Calculated properties

BeTe (F-43m) by a photodiode's simulation (drift-diffusion, with HSE06's gap and carriers and r2SCAN+rVV10's spectrum) -> η × f_3dB 0.00 GHz, photodiode quantum efficiency (QE) at 940 nm 0.00 %
chalcopyrite CdSiAs2 by r2SCAN meta-GGA -> a-axis lattice thermal conductivity at 300 K (r2SCAN, phonon BTE) 7.94 W/(m·K), κ_lat,b (300 K, BTE, r2SCAN) 7.94 W/(m·K), lattice contribution to the c-axis thermal conductivity at 300 K from Boltzmann transport theory at the r2SCAN level 7.08 W/(m·K), phonon mean free path at 50% cumulative lattice thermal conductivity at 300 K (BTE, r2SCAN) 241.1 nm, Tr(κ_L)/3 of the isotopically pure material at 300 K (BTE, r2SCAN functional) 7.76 W/(m·K), proportion of heat-carrying phonon scattering due to four-phonon interactions in an r2SCAN BTE calculation at 300 K 13.8 %
K1 Se8 Ti4 (R-3m, no. 166) by r2SCAN+rVV10 -> compression modulus 24 GPa
Bi1 O8 Sr6 (Fm-3m, no. 225) by r2SCAN meta-GGA -> ΔH_f -2.62 eV per atom
Ba4 N4 V1 (P-1, no. 2), temperature: 600, bands: hse06, doping: 19 by Boltzmann transport in two models of scattering (r2SCAN's bands fitted to HSE06's, with spin-orbit coupling) -> two-signed thermopower at 600 K 25 μV/K
Sn5Te6 (R-3m), temperature: 300 by Boltzmann equation in PET-OMAD, on a structure that the potential relaxed and DFT didn't (remark: without scattering by electrons; metallic, and in good metals electrons carry most of the heat; the lattice part leaves out scattering by electrons, so may be too high) -> average phonon thermal conductivity at 300 K from Boltzmann transport with an ML potential 1.82 W/(m·K), mean lattice contribution to the thermal conductivity at 300 K with all elements monoisotopic (Boltzmann equation, machine-learnt potential) 1.83 W/(m·K)
CsEr2Ag3Te5 (Cmcm) by HSEsol -> cell volume per atom 30.0 Å³ per atom; vs measured: volume = 30.75 Å³/atom (293 K, diffraction)
Au5ZnIn (Cmcm) by r2SCAN meta-GGA -> transport spin polarization (negative if minority spins dominate) 0.00 %, minimum plasma energy ħω_p over all directions 6.60 eV, max. eigenvalue of the ω_p tensor 7.30 eV, resistivity × mean free path (ρλ) 12.5 10⁻¹⁶ Ω m², ρλ along the best axis 11.4 10⁻¹⁶ Ω m², resistivity–mean free path product along the least favorable axis 13.4 10⁻¹⁶ Ω m²
HgGeN2 (Pna21) by r2SCANh -> cell volume per atom 13.4 Å³ per atom
Ag3 Ta1 Te4(100) surface (P-43m, no. 215) by r2SCAN+rVV10 -> E_vac − E_VBM 4.45 eV
Sc2Si3 (Fdd2), (151) surface by r2SCAN meta-GGA -> surface energy per unit area 1.19 J/m2
SmCu2Si2 (I4/mmm) by r2SCAN meta-GGA -> ρ 6.92 g/cm³, energy relative to competing phases -88 meV/atom, total DOS at the Fermi energy 0.24 per eV per atom
C3 Mg1 Zr4 (R-3m, no. 166) by r2SCAN, from the Fermi surface -> mean intraband plasma frequency 2.64 eV
Cs3Cd7 (Cmmm) by r2SCAN meta-GGA -> ΔH_f -0.06 eV per atom
Bi4 Mg1 O9(11-1) surface (P2/c, no. 13) by r2SCAN meta-GGA -> E_vac − E_VBM 6.53 eV
hexagonal YGaO3 (P63cm, no. 185) by an optimally tuned hybrid (PBE-based) -> optimally tuned short-range exact-exchange fraction 25.2 %, quadratic spread of the Wannier function used to tune the functional 1.01 Å²